Calculated properties

According to spline MEAM (force field), bcc Mo (at 6 GPa) has a volume of 16 Å³/atom. In the lab, Mo (Im-3m) at ambient pressure shows a volume of 15.57 Å³/atom (diffraction).
At the GGA-PBEsol level, B31 NiSi shows a volume of 12 Å³/atom. Experimentally, NiSi (Pnma) has a volume of 12.09 Å³/atom (diffraction).